DFT results

r2SCAN meta-GGA gives the thallium tantalum oxide Tl3TaO4 (P63) (remark: without LO-TO splitting) a highest Γ-point phonon frequency of 830 cm⁻¹.
HSEsol gives Rb2Sb4S7 (P21/c) (remark: without LO-TO splitting) a highest Γ-point phonon frequency of 360 cm⁻¹.
r2SCANh predicts that CuGaTeS (Cc) (remark: without LO-TO splitting) has a highest Γ-point phonon frequency of 329 cm⁻¹.
r2SCANh gives forsterite (Mg2SiO4) (Pnma) (remark: without LO-TO splitting) a highest Γ-point phonon frequency of 998 cm⁻¹. Experimentally, it has a highest zone-centre phonon of 987 cm⁻¹ (single crystal, infrared reflectivity).